Calculated properties

crystal  space group  system  theory  remark  result  observed
Ca2RuO4  Cmce  at 8 GPa  DFT (r2SCAN)  -  a-axis length 12.39 Å; b-axis lattice constant 5.191 Å; unit-cell edge length c 5.193 Å; mass density 4.876 g/cm3; average distance from each atom to its closest neighbor 2.042 Å; minimum distance from O to its nearest neighbors 1.907 Å  -
Hf$_3$Ti$_2$Se$_9$Te  P3m1, trigonal  -4.5% [11$\bar{2}$0] uniaxial strain  HSE06+D3(BJ)  doubtful: the average over energy may be far from the value at the Fermi level itself, and can even change the other way  DOS near E$_F$ (about ±0.4 eV) 0.133 states/eV per atom  -
Zr$_5$Ge$_3$  P6$_3$/mcm, hexagonal  (0001)-plane biaxial strain: +1%  DFT (r2SCAN)  -  calculated electronic band gap 0.00 eV  unstrained Zr5Ge3 (P63/mcm): band gap = 0 eV (metallic, no gap)
ZrNiGe$_4$  P4/mmm, tetragonal  (001)-plane biaxial strain: -2%  DFT-LDA  -  DOS near E$_F$ (about ±0.2 eV) 0.424 states/eV per atom  -
SrMnO3  R-3c  spins alternating (0001) planes  r2SCAN+SOC  -  magnetization M 0.00 μB/atom  -
La3YAu4Sn4  C2/m  -  DFT (r2SCAN)  -  mass density 9.355 g/cm3; average distance from each atom to its closest neighbor 2.902 Å; a-axis length 18.34 Å; b-axis lattice constant 4.687 Å; unit-cell edge length c 8.139 Å; lattice parameter β (conventional cell) 116.2 degrees  -
LaFCl$_2$  R3m, rhombohedral  +1.5% [1$\bar{1}$00] uniaxial strain, lateral dimensions fixed  r2SCAN+D3(BJ)  doubtful: two programs disagree under rev-vdW-DF2  calculated direct gap E$_g$,dir 4.760 eV  -
TiCu6Al5  Cmmm  -  hybrid DFT (HSE06)  -  cell volume per atom 13.5 Å³/atom  -
In4Al2P3As3  P3m1  -  DFT (PBEsol)  without LO-TO splitting  highest Γ-point phonon frequency 436 cm-1  -
AlGa$_5$N$_5$As  P3m1, trigonal  under 12 GPa pressure  rev-vdW-DF2  -  cell volume per atom 12.1 Å³/atom  -
potassium tantalum oxide  Pnma, orthorhombic  under 3 GPa pressure  DFT (r2SCAN)  -  cell volume per atom 14.6 Å³/atom  KTaO3 (Pm-3m) at ambient pressure: volume = 12.69 Å³/atom (298 K, diffraction)
GeBi2Sb2Se7  P-3m1  -  TASK  -  conduction-band effective mass 0.21 m₀  -
Cr$_5$Te$_6$Se$_2$  C2/m, monoclinic  -  DFT (PBEsol)  -  DOS near E$_F$ (about ±0.4 eV) 0.432 states/eV per atom; spin polarization P close to the Fermi level 69.36 %; maximum atom-resolved spin moment 2.771 μB  -
TiVCo$_4$  F$\bar{4}$3m, cubic  -  r2SCAN-L  -  DOS near E$_F$ (about ±0.2 eV) 1.237 states/eV per atom; spin polarization P close to the Fermi level 9.39 %; maximum atom-resolved spin moment 1.357 μB  -
Ti$_3$MoAl$_2$  P$\bar{3}$m1, trigonal  +1.5% [0001] uniaxial strain, lateral dimensions fixed  hybrid DFT (HSE06)  -  calculated electronic band gap 0.00 eV  -
FeCoF$_6$  R$\bar{3}$, rhombohedral  -  WC  -  calculated electronic band gap 0.00 eV  -
Hf$_2$ScN  P6$_3$/mmc, hexagonal  -  MACE-MPA-0 (machine-learned potential)  -  softest optical mode frequency at q = 0 (negative if unstable) 34.69 cm-1  -
UPt$_2$In  Fm$\bar{3}$m, cubic  -  hybrid DFT (HSE06)  not the ground state  magnetization M 0.58 μB/atom  -
SrLa2HfO6  R-3  -  DFT (r2SCAN)  -  hole eff. mass (directional harmonic avg.) 1.702 m₀; Voigt–Reuss–Hill shear modulus 53.49 GPa; E$_{Hill}$ 136.6 GPa; elastic modulus C$_{11}$ 219.4 GPa; elastic modulus C$_{12}$ 99.19 GPa  -
Fe7Ge  I4/mmm  -  MS0  doubtful: it includes the strain energy of another functional's geometry  ΔE$_f$ -0.03 eV atom⁻¹  -
Cd$_5$Zn$_2$Se$_7$  R3m, rhombohedral  (0001)-plane biaxial strain: +1.5%  DFT (PBEsol)  -  conduction-band effective mass 0.06 m₀  -
CdHgSeTe  R3m  -  DFT (PBEsol)  -  softest optical mode frequency at q = 0 (negative if unstable) 23.63 cm-1  -
Zn$_2$HgSSe$_2$  Cmc2$_1$, orthorhombic  -  hybrid DFT (HSE06)  -  calculated electronic band gap 1.66 eV  -
BiScOS$_2$  P4/nmm, tetragonal  -  vdW-DF-cx  without LO-TO splitting  highest Γ-point phonon frequency 480 cm-1  -